[r2SCAN] LaNi2As2 (P4/nmm): cell volume per atom = 17.0 Å3/atom
[r2SCAN] HoAl (Cmcm, orthorhombic): cell volume per atom = 24.0 Å3/atom
[r2SCAN] Ruddlesden-Popper BaLa2Fe2O7: cell volume per atom = 13.4 Å3/atom
[r2SCAN] distrontium germanide (Fm-3m, cubic): cell volume per atom = 37.2 Å3/atom; vs experiment: Sr2Ge (Pnma): volume 33.67 Å³/atom (diffraction)
[r²SCAN+U+rVV10] MnTaOF5·4H2O (P21, monoclinic): cell volume per atom = 9.9 Å3/atom
[r2SCAN] Fe3Co4Si (P4/mmm, tetragonal): cell volume per atom = 11.2 Å3/atom
[r²SCAN+rVV10] rock-salt BaTe (Fm-3m): cell volume per atom = 43.2 Å3/atom; vs experiment: volume 42.62 Å³/atom (diffraction)
[r2SCAN] Sc2NbNi9 (P63/mmc, hexagonal): cell volume per atom = 12.2 Å3/atom
[r²SCANh] ScInTe3 (C2/m): cell volume per atom = 33.6 Å3/atom
[r²SCAN+rVV10] TbCrSe3 (Pnma): cell volume per atom = 20.7 Å3/atom
[r2SCAN] TiV2C2 (R-3m, rhombohedral): cell volume per atom = 10.6 Å3/atom
[r2SCAN] MnRuSn4 (I422, tetragonal): cell volume per atom = 20.0 Å3/atom
[r2SCAN] C49 zirconium disilicide: cell volume per atom = 16.8 Å3/atom; vs experiment: volume 16.71 Å³/atom (diffraction)
[r2SCAN] CaFe2Si2 (I4/mmm, tetragonal): cell volume per atom = 15.8 Å3/atom
[r2SCAN] CaNi4O8 (R-3m): cell volume per atom = 11.9 Å3/atom
[r²SCAN+rVV10] K3TaTe4 (I-43m, cubic): cell volume per atom = 37.8 Å3/atom
[r2SCAN] Rb2PO3F (Pnma): cell volume per atom = 18.1 Å3/atom; vs experiment: volume 17.91 Å³/atom (130 K, diffraction)
[r2SCAN] Na4(O2)3 (R3c, rhombohedral), spin polarisation off: cell volume per atom = 11.7 Å3/atom
[r²SCAN+U] In3VO6 (R3): cell volume per atom = 12.1 Å3/atom
[r²SCAN+rVV10] palmierite-type barium orthovanadate: cell volume per atom = 15.6 Å3/atom; vs experiment: volume 15.79 Å³/atom (diffraction)
[r²SCAN+rVV10] Ca3SnSe4 (P4/mmm, tetragonal): cell volume per atom = 26.2 Å3/atom
[r2SCAN] TiMoN2 (Pmmn, orthorhombic): cell volume per atom = 9.7 Å3/atom
[HSE06] CuRuO4 (Cmmm, orthorhombic): cell volume per atom = 10.3 Å3/atom
[r²SCAN+rVV10] RbH3P2O6 (P-1, triclinic): cell volume per atom = 12.8 Å3/atom